| Formula | Space group | System | measured | Functional | Remark | Result |
|---|---|---|---|---|---|---|
| ordered GaTe0.25Se0.75 | P6_3mc, No. 186 | - | - | DFT (LDA) | - | electron effective mass m* 0.07 mₑ |
| monteponite (cadmium oxide) | - | (001)-plane biaxial strain: +2%, cell clamped out of plane | - | DFT-r2SCAN | - | DOS within ~0.2 eV of EF 0.058 states/eV per atom; energy relative to the unstrained structure 10.00 meV atom⁻¹; average in-plane normal stress (+ tensile, − compressive) 5.789 GPa |
| PtNi2Ge4 | R-3m | +2.4% biaxial strain in the (0001) plane, other dimensions held | - | DFT-r2SCAN | - | mean nearest-neighbour distance 2.487 angstrom; minimum distance from Pt to its nearest neighbors 2.573 angstrom; longest Pt–X distance (X = first-shell neighbor) 2.623 angstrom |
| gadolinium scandate | P6_3/mmc, No. 194 | - | GdScO3 (Pnma): volume 12.47 Å³/atom (diffraction) | MACE-MPA-0 (machine-learned potential) | - | average volume per atom 14.2 A^3/atom |
| Ga2Al4As3Sb3 | P3m1, No. 156 | - | - | DFT-HSE06 | - | calculated electronic band gap 0.58 eV |
| triiron tetraselenide | C2/m, No. 12 | uniaxial [100] strain of -3%, laterally clamped | unstrained Fe3Se4 (monoclinic Cr3S4 type, C2/m): ordered moment 2.89 μB (powder, for Fe, 4.2 K, neutron diffraction) | LAK | - | DOS within ~0.2 eV of EF 0.425 states/eV per atom; spin polarization P close to the Fermi level -3.34 %; largest local magnetic moment (spin contribution) 2.195 μ_B |
| ordered AgZnAl0.5Ga0.5Se3 | P1, No. 1 | -1.5% [010] uniaxial strain | - | DFT (LDA) | - | calculated minimum vertical band gap 0.226 eV |
| Sc2Bi4O9 | C2/m, No. 12 | - | - | EV93 | - | harmonic mean of the directional hole effective masses 0.901 mₑ |
| ZrPd2PtSi4 | Pm | - | - | DFT-HSE06 | - | DOS within ~0.2 eV of EF 0.285 states/eV per atom |
| Ta8In | I4/mmm, No. 139 | - | - | DFT-HSE06 | - | average volume per atom 18.5 A^3/atom |
| WCrSi4C6 | P3m1 | - | - | PBEsol+DMFT | - | maximum dynamically screened moment of a d shell in the paramagnetic state 1.576 μ_B; max. d-shell μ_inst 2.322 μ_B |
| MgLa2Te4 | R-3m, No. 166 | - | - | r2SCAN+D3(BJ) | - | harmonic mean of the directional hole effective masses 0.812 mₑ; Hill shear modulus 12.56 GPa; polycrystalline Young's modulus (Hill) 32.57 GPa; elastic stiffness c11 55.90 GPa; elastic stiffness c12 19.96 GPa |
| cubic triuranium silicide | - | - | volume 20.52 Å³/atom (diffraction) | r2SCAN+SOC | - | average volume per atom 19.3 A^3/atom |
| SiGe | R3m | - | Si0.5Ge0.5 (alloy, amorphous): optical gap 1.43 eV (film, hydrogenated a-Si,Ge:H, about 50 at.% Ge, magnetron sputtered, Tauc plot) | r2SCAN0 | - | calculated electronic band gap 1.75 eV |
| C6H6In2F2O4 | P-1, No. 2 | pressure: 2 GPa | - | HSE06+D3 | - | calculated electronic band gap 4.30 eV |
| CaAu4In2Sn | R-3m, No. 166 | - | - | DFT-PBEsol | - | formation enthalpy -0.34 eV per atom |
| chalcopyrite silver gallium sulfide | - | biaxially strained by +0.8% in the (110) plane | - | DFT-PBEsol | - | electron effective mass m* 0.13 mₑ |
| ZrNi2Cu3 | P6/mmm, No. 191 | - | - | DFT-PBEsol | doubtful: the average over energy may be far from the value at the Fermi level itself, and can even change the other way | DOS within ~0.2 eV of EF 0.573 states/eV per atom |
| calcium stannate | P4/mbm, No. 127 | in the unit cell of CaZrO3 | - | TASK | - | harmonic mean of the directional hole effective masses 1.112 mₑ; median optical excitation energy 10.29 eV |
| ordered Mg0.5Cd0.25Zn0.25O | P3m1, No. 156 | biaxially strained by +1.2% in the (0001) plane | - | DFT-r2SCAN | - | average volume per atom 13.0 A^3/atom |
| NbSnS2Se2 | P-3m1, No. 164 | - | - | mBEEF | - | DOS within ~0.2 eV of EF 0.377 states/eV per atom |
| MgLaLuO4 | Aem2, No. 39 | - | - | PBE0@PBE | - | calculated electronic band gap 6.54 eV |
| Cu2CdSiS2Se2 | Fmm2, No. 42 | - | - | DFT-r2SCAN | without LO-TO splitting | maximum zone-center phonon frequency (no LO-TO splitting) 464 cm^-1 |
| C12H12Br2Cl2CuN2 | P-1 | - | volume 12.40 Å³/atom (111 K, diffraction) | r2SCAN+D3(BJ) | - | average volume per atom 11.9 A^3/atom |
| La2Mo2C3 | C2/m, No. 12 | (100)-plane biaxial strain: +3%, cell clamped out of plane | - | TM | doubtful: the average over energy may be far from the value at the Fermi level itself, and can even change the other way | DOS within ~0.2 eV of EF 0.450 states/eV per atom |
| α-Ti3C2Si | - | sheared by +2.25% between the [11-20] and [0001] axes | - | CHGNet 0.3.0 (machine-learned potential) | - | energy relative to the unstrained structure 1.393 meV atom⁻¹; shear stress τ 1.580 GPa |
| Ni7Ag | Fm-3m | - | - | DFT-HSE06 | doubtful: the cells may be in different spin or electronic states, so their differences needn't come from the stated change | net spin moment 0.91 μ_B/atom |
| C7H8N4Te | P2_1, No. 4 | - | - | LAK | doubtful | electron effective mass m* 5.34 mₑ |
| NiWP2 | P6_3/mmc, No. 194 | - | - | DFT-r2SCAN | - | lattice parameter a 3.334 angstrom; c-axis lattice parameter 11.16 angstrom; density 9.414 g/cm³; mean nearest-neighbour distance 2.340 angstrom |
| Ba2TaSnO6 | P4/mmm, No. 123 | - | - | DFT-r2SCAN | - | DOS within ~0.2 eV of EF 0.099 states/eV per atom; Hill shear modulus 83.54 GPa; polycrystalline Young's modulus (Hill) 206.6 GPa; elastic stiffness c11 297.4 GPa; elastic stiffness c12 86.70 GPa; elastic stiffness c13 62.54 GPa |
| CuAu-ordered CuGaS2 | P-4m2 | - | CuGaS2 (I-42d): volume 18.72 Å³/atom (diffraction) | PET-OMat-S (machine-learned potential) | - | average volume per atom 19.1 A^3/atom |
| Co5Te8 | C2/m, No. 12 | - | - | DFT-r2SCAN | doubtful: it includes the strain energy of another functional's geometry | formation enthalpy -0.15 eV per atom |